DFT results

At the PBE+D3 level, ZnCd2Te3 (#119) shows a theoretical min. direct gap of 0.770 eV. At the HSE06@PBE level, Al3As2Sb (#156) shows a theoretical min. direct gap of 1.385 eV. According to HSE06@PBE, a two-dimensional crystal of CaCl2 (calcium dichloride) (#166) (3L) has a theoretical min. direct gap of 7.147 eV. Experimentally, bulk CaCl2 (Pnnm) has a band gap of 10.5 eV (single crystal, XPS and quantum yield). At the LAK level, Cd3SSeTe (Imm2) shows a theoretical min. direct gap of 1.103 eV. According to HSE06 hybrid DFT, the ordered MgS0.5Se0.5 (11-20) surface (#156) (d_slab = 8.3 Å) has a theoretical min. direct gap of 3.965 eV. According to r2SCAN meta-GGA, the (100) surface of Sr2ZrSnO6 (P4/mbm) (5.8 Å film) has a theoretical min. direct gap of 3.514 eV. According to HSE06@PBE, a two-dimensional crystal of ordered In0.75Ga0.25Se (#11) (1-layer-thick film) has a theoretical min. direct gap of 2.388 eV. According to HSE03, ordered Mg0.8Cd0.2S (#119) has a theoretical min. direct gap of 3.591 eV. According to HSE06 hybrid DFT, a two-dimensional crystal of ordered Mg0.5Zn0.5Cl2 (#10) (2L) has a theoretical min. direct gap of 6.126 eV. According to HSE06@PBE, the GaIn2P3 (100) surface (#44) (d_slab = 6.1 Å) has a theoretical min. direct gap of 1.635 eV. According to HSE06@PBE, the (110) surface of tetragonal SiS2 (I-42d) (6.0 Å film) has a theoretical min. direct gap of 3.370 eV. According to r²SCAN+rVV10, a sheet of 2H-SnS2 (P-3m1) (4 layers) has a theoretical min. direct gap of 1.999 eV. As measured, bulk SnS2 (P-3m1) has a smallest direct gap of 2.88 eV (optical measurement). At the revPBE level, the Cd2P3I (001) surface (#15) (d_slab = 7.4 Å) (remark: doubtful: a missing or small moment may come from starting with too little spin, or none) shows a theoretical min. direct gap of 0.292 eV. In the lab, bulk Cd2P3I (Cc) shows a band gap of 1.83 eV. At the r²SCAN+D3(BJ) level, a two-dimensional crystal of tetragonal tin(II) oxide (3L) shows a theoretical min. direct gap of 2.209 eV. When bulk SnO (P4/nmm) is measured, the smallest direct gap is 2.27 eV. According to HSE06@PBE, a (001) film of ZrO2 (about 14 Å thick, with Se for the outermost O) has a theoretical min. direct gap of 3.009 eV. According to HSE06 hybrid DFT, the ordered Ga0.5Al0.5As (11-20) surface (#156) (d_slab = 10.0 Å) has a theoretical min. direct gap of 2.263 eV.